Computed values

Compound; Symmetry; System; Method; Remark; Volume [Å³/atom]; expt.
Zn2Ag2TeO6; No. 12; -; OFR2; -; 13.9; -
ordered Ga0.25Al0.75As0.25P0.5Sb0.25; No. 8; -; HSE06; -; 23.1; -
lithium copper oxide Li5CuO4; No. 12; ε_biax = -1.5% in the (100) plane; MACE-MPA-0 (machine-learned potential); -; 9.9; -
calcium aluminum oxide CaAl2O4; No. 182; -; MACE-MPA-0 (machine-learned potential); -; 13.8; CaAl2O4 (P21/c): volume 12.76 Å³/atom (diffraction)
Cu-Sn compound Cu3Sn; No. 194; ε_biax = +2% in the (0001) plane; LDA; -; 13.8; unstrained Cu3Sn (Cmcm): volume 14.28 Å³/atom (293 K, diffraction)
Al3Ga3TeSe2S3; No. 157; ε_biax = +2% in the (0001) plane; HSE06+D3(BJ); -; 23.8; -
Mn-Sn compound Mn2Sn; No. 129; -; PET-OMat-S (machine-learned potential); -; 16.7; Mn2Sn (P63/mmc): volume 15.23 Å³/atom (diffraction)
MgBaS2O8; No. 148; -; r2SCAN+D3(BJ); -; 12.5; -
SrSiSn3; No. 42; -; PET-OMAD-S (machine-learned potential); -; 27.4; -
Fe2Co; P-3m1; -3% biaxial strain in the (0001) plane; r2SCAN; -; 11.0; -
NbFePbSrO6; No. 216; -; PBEsol+U; not the ground state; 12.4; -
copper zinc tin antimonide CuZnSn2Sb4; No. 82; at 4.5 GPa; r2SCAN; -; 28.3; -
Cd-Cu compound Cd5Cu; No. 123; -; r2SCAN; -; 19.6; -
HfZrZnIn; I4/mmm; at 5 GPa; PET-MAD-S 1.6 (machine-learned potential); -; 18.8; -
strontium magnesium sulfide SrMgS4; No. 23; -; r2SCAN+D3(BJ)-ATM; -; 21.8; -
PbS2; Pnnm; -; HISS; -; 27.9; -
titanium telluride TiTe2; No. 43; -; PBEsol; -; 27.4; TiTe2 (P-3m1): volume 26.76 Å³/atom (diffraction)
Sn3S5Te; P31m; -; r2SCAN+rVV10; -; 25.0; -
AuHf4C2As; No. 187; -; HSE06; -; 16.1; -
In3BSbAs3; No. 38; -; optPBE-vdW; -; 27.0; -
Mg2RuSn; P63/mmc; -; PBEsol; -; 19.1; -
Tl2GeClBr3; Immm; -; rev-vdW-DF2; -; 33.6; -
cubic perovskite FeBaO3; -; ε_biax = +2.4% in the (111) plane; PBEsol; -; 12.1; unstrained FeBaO3 (R3m): volume 13.08 Å³/atom (293 K, diffraction)
Ba-Ca-Au compound Ba2CaAu; No. 38; -; PBEsol; -; 41.7; -
Mo; Im-3m; +0.5% uniaxial strain along [110]; PET-OMat-S (machine-learned potential); -; 15.8; unstrained Mo (Im-3m): volume 15.57 Å³/atom (diffraction)
PVO4; No. 141; -; r2SCAN; -; 9.8; PVO4 (Cmcm): volume 10.65 Å³/atom (diffraction)
potassium platinum antimonide K2PtSb2; No. 63; -; r2SCAN+SOC; -; 32.8; -
MgTl2GeS4; No. 121; -; TPSSh; -; 24.1; -
ordered BeHg0.5Zn0.5Te2; No. 156; -; PET-OMat-S+D3(BJ) (machine-learned potential); -; 26.4; -
In4GeSb2S; No. 121; -; PET-MAD-S 1.6 (machine-learned potential); -; 31.2; -
Sc8Si3C3; C2; -; B3LYP; -; 17.8; -
indium bismuth chloride InBiCl6; No. 149; -; r2SCAN+D3(BJ); -; 29.4; -